DFT results

Calculations on SiBiS₃ [P3̄1m] with LC-ωPBE yield a computed bandgap energy of 5.5 eV.
Calculations on InCdRbF₆ [P312] with r2SCAN meta-GGA yield a computed bandgap energy of 5.1 eV.
As measured, NbHf (phase not stated) has a band gap of 0 eV (a metal, no gap). Calculations on NbHf [Fd3̄m] with BEEF-vdW yield a computed bandgap energy of 0.0 eV.
Calculations on SnAl₂In [Fm3̄m] (lattice fixed to that of InGa₂Sn) with LAK yield a computed bandgap energy of 0.0 eV.
In experiments on MgF2 (P42/mnm), the band gap is 12.4 eV (reflectance). Calculations on MgF₂ [Fd3̄m] with HSE06 hybrid DFT yield a computed bandgap energy of 8.5 eV.
As measured, PtLaGe (I41md) has a band gap of 0 eV (a metal, no gap). Calculations on PtLaGe [Fdd2] with HSE06 hybrid DFT yield a computed bandgap energy of 0.0 eV.
With DFT (PBEsol), we obtain for Mg3BN3 [P63/m] a computed bandgap energy of 2.0 eV.
Calculations on BaB₂SiTe₆ [P1] with r2SCAN meta-GGA yield a computed bandgap energy of 1.7 eV.
With HISS+SOC, we obtain for Ru₂Mo [Cmcm] a computed bandgap energy of 0.0 eV.
Experimentally, BN (hexagonal, P63/mmc) has a band gap of 6.0 eV (direct). Calculations on w-BN [P63mc] with AM05 yield a computed bandgap energy of 5.0 eV.
Calculations on NaYSSe [Cmm2] (lattice fixed to that of YAgSSe) with GW (G₀W₀@PBEsol) yield a computed bandgap energy of 3.2 eV.
With HSE06 hybrid DFT, we obtain for Cd4SnGeO8 [C2/m] (+1.5% biaxial strain in the (010) plane) a computed bandgap energy of 1.8 eV.
Calculations on In5N2P2As [Imm2] with DFT-LDA yield a computed bandgap energy of 0.0 eV.
With HSE06 hybrid DFT, we obtain for GaHfSb [P4/nmm] a computed bandgap energy of 0.0 eV.
With TASK, we obtain for Al₄InP₄As [R3m] (uniaxially strained by +2% along [11̄00]) a computed bandgap energy of 2.0 eV.
With DFT-LDA, we obtain for LiCsS [P6̄m2] (lattice fixed to that of CsLiSe) a computed bandgap energy of 2.0 eV.
Calculations on Hg₂Cd₂BeTe₅ [P1] with M08-HX yield a computed bandgap energy of 3.6 eV.
Calculations on VZr₂Se₃Te₃ [P3m1] with DFT (PBEsol) yield a computed bandgap energy of 0.0 eV.
With HSE12s, we obtain for MoGeO₂ [R3̄m] (uniaxially strained by -3% along [112̄0], zero transverse strain) a computed bandgap energy of 0.0 eV.
Calculations on GaZrCN [R3m] with DFT-LDA yield a computed bandgap energy of 0.9 eV.
Calculations on VTa₅N₆ [P6̄] with DFT-LDA yield a computed bandgap energy of 0.0 eV.
With HSE06 hybrid DFT, we obtain for Mg₃Cd₃S₂Se₄ [P3m1] a computed bandgap energy of 2.3 eV.
With r2SCAN+D3(BJ), we obtain for MgCs₂I₂Cl₂ [I4/mmm] a computed bandgap energy of 4.1 eV.
With r2SCAN meta-GGA, we obtain for Al₂CuLiSe₄ [I4̄] a computed bandgap energy of 2.2 eV.